Simulation summary

VTaO5 (Pnma, #62) by LC-ωPBE -> computed widest gap near the Fermi level 9.082 eV, computed gap between filled and empty levels 9.082 eV
ordered Hg0.2Zn0.8S (I-4, #82) by r²SCAN+D4 -> computed widest gap near the Fermi level 1.939 eV, computed gap between filled and empty levels 1.939 eV
Sr2CoB2O6 (C2/m), Lu substituting for Sr, 1 in 6 by DFT-HSE06 (remark: not the ground state; doubtful) -> computed widest gap near the Fermi level 1.873 eV; vs experimental value: undoped Sr2CoB2O6 (C2/m): band gap = 3.5 eV (powder, UV-vis diffuse reflectance)
NbCrSr2O6 (C2/m, #12), F_O (5-fold site), site fraction 1/18 by DFT-HSE06 (remark: not the ground state) -> computed widest gap near the Fermi level 2.832 eV, computed gap between filled and empty levels 0.000 eV, net spin moment of the cell 8 μB, largest spin moment on one atom 2.492 μB; vs experimental value: undoped NbCrSr2O6 (Fm-3m): band gap = 2.36 eV (diffuse reflectance)
Ga2Al4AsSb5 (Pmm2), neutral Li interstitial, 24-atom cell by DFT-PBEsol -> computed widest gap near the Fermi level 0.513 eV, computed gap between filled and empty levels 0.000 eV
chalcopyrite SnCdP2 (I-42d, #122), Lu_Sn, site fraction 1/8 by optB88-vdW -> computed widest gap near the Fermi level 0.686 eV, computed gap between filled and empty levels 0.000 eV; vs experimental value: undoped SnCdP2 (chalcopyrite, I-42d): band gap = 1.17 eV (298 K, direct)
4H-SnS2 (P6_3mc, #186), Cd_Sn, site fraction 1/18 by DD-r²SCANH -> computed widest gap near the Fermi level 1.251 eV, net spin moment of the cell 2 μB, largest spin moment on one atom 0.254 μB; vs experimental value: undoped SnS2 (4-layer polytype, P63mc): band gap = 2.22 eV (optical absorption)
PtSnS2Se2, neutral V_Sn in a sheet, 36-atom host supercell by HISS+SOC -> computed widest gap near the Fermi level 1.132 eV, computed gap between filled and empty levels 1.132 eV
corundum-type In2S3 by GW (G₀W₀@r²SCAN) -> computed widest gap near the Fermi level 1.415 eV, computed gap between filled and empty levels 1.415 eV; vs experimental value: In2S3 (I41/amd): band gap = 2.1 eV
In2RaP2 (P6_3/mmc, #194), neutral P_i, 30-atom host supercell by SCAN0 (remark: doubtful) -> computed widest gap near the Fermi level 0.332 eV, computed gap between filled and empty levels 0.000 eV
ordered Ga0.625Al0.375As0.5Sb0.5 (Cm, #8), neutral V_Al (site 3 of 3), 32-atom host supercell by DFT-HSE06 -> computed widest gap near the Fermi level 0.446 eV, computed gap between filled and empty levels 0.000 eV
CsK2Cu3Sb2 (R-3m), neutral Sb vacancy, 32-atom cell by r²SCAN+D3(BJ) (remark: doubtful: the moment doesn't fit the electron count, so bands are partly filled on this k-mesh) -> computed widest gap near the Fermi level 0.884 eV, computed gap between filled and empty levels 0.000 eV
δ-AlLiO2, neutral V_Al, 40-atom host supercell by PBEsol+SOC -> computed widest gap near the Fermi level 6.044 eV, computed gap between filled and empty levels 0.000 eV
Ga4NPAs2 (Amm2, #38) by r²SCANh -> computed widest gap near the Fermi level 0.266 eV, computed gap between filled and empty levels 0.266 eV
Zn2SeTe (P3m1) by BEEF-vdW -> computed widest gap near the Fermi level 0.553 eV, computed gap between filled and empty levels 0.553 eV; vs experimental value: ZnSe0.5Te0.5 (alloy, F-43m): band gap = 2.12 eV
K2Al2O3F2 (C2/m), Ga substituting for Al, 25% Ga by r²SCAN+rVV10 -> computed widest gap near the Fermi level 4.550 eV, computed gap between filled and empty levels 4.550 eV
AgBSe2 (P1, #1) by CAM-B3LYP -> computed widest gap near the Fermi level 4.429 eV, computed gap between filled and empty levels 4.429 eV
stannite CZTSe, rhenium incorporated on the tin sublattice, sublattice concentration 1/5 by LC-ωPBE -> computed widest gap near the Fermi level 5.691 eV, computed gap between filled and empty levels 5.691 eV, net spin moment of the cell 1 μB, largest spin moment on one atom 0.693 μB; vs experimental value: undoped Cu2ZnSnSe4 (tetragonal (kesterite or stannite), I-4): band gap = 0.95 eV (300 K, spectroscopic ellipsometry)
SrV2O5 (P21/m) by DFT-HSE06 (remark: doubtful) -> computed widest gap near the Fermi level 3.348 eV
InGa2P3 (P3m1) by r²SCANh -> computed widest gap near the Fermi level 1.871 eV, computed gap between filled and empty levels 1.871 eV
SnBr2 (P6_3/m, #176) by DFT (LDA) -> computed widest gap near the Fermi level 2.230 eV, computed gap between filled and empty levels 2.230 eV; vs experimental value: SnBr2 (Pnma): band gap = 3.5 eV (single crystal, 300 K, optical absorption)
delafossite AgAlO2 (R-3m), Ge substituting for Ag, 25% Ge by mBJ -> computed widest gap near the Fermi level 1.514 eV, computed gap between filled and empty levels 0.000 eV; vs experimental value: undoped AgAlO2 (R-3m): optical gap = 3.6 eV (powder, diffuse reflectance)
ordered Mg0.2Hg0.8S0.2Te0.8 (Imm2, #44) by DFT-HSE06 -> computed widest gap near the Fermi level 0.270 eV, computed gap between filled and empty levels 0.270 eV
chalcopyrite MgSiP2, Cl_P, site fraction 1/32 by DFT-HSE06 -> computed widest gap near the Fermi level 1.127 eV; vs experimental value: undoped MgSiP2 (I-42d): band gap = 2.2 eV
PdRbCsSe2 (Imm2, #44), neutral O_i, 35-atom host supercell by AM05 -> computed widest gap near the Fermi level 0.871 eV, computed gap between filled and empty levels 0.871 eV
Al6GaAs6Sb (Cm, #8) by sX-LDA -> computed widest gap near the Fermi level 1.299 eV, computed gap between filled and empty levels 1.299 eV
calcite CaCO3 (R-3c, #167), S_O, site fraction 1/24 by B3LYP -> computed widest gap near the Fermi level 5.961 eV, computed gap between filled and empty levels 5.961 eV
lambda-MnO2, neutral F_i, 24-atom host supercell by GAM (remark: not the ground state) -> computed widest gap near the Fermi level 0.519 eV, computed gap between filled and empty levels 0.519 eV; vs experimental value: undoped MnO2 (phase not stated): band gap = 0.25 eV
Hf2PbSrO6 (Amm2, #38) by r²SCAN0 -> computed widest gap near the Fermi level 5.745 eV, computed gap between filled and empty levels 5.745 eV
Sr2SnO4 (P42/ncm), Na substituting for Sn, 1 in 4 by MS0 -> computed widest gap near the Fermi level 2.451 eV, computed gap between filled and empty levels 0.115 eV; vs experimental value: undoped Sr2SnO4 (Cmce): optical gap = 4.6 eV (roughly, at an unstated temperature, by optical absorption)
AuMgRbTe2 (C2/m, #12) by DFT-PBEsol -> computed widest gap near the Fermi level 1.951 eV, computed gap between filled and empty levels 1.951 eV
SnZnCs2Te4 (I-42m, #121), Pb_Sn, site fraction 1/4 by DD-PBE0 -> computed widest gap near the Fermi level 1.467 eV, computed gap between filled and empty levels 1.467 eV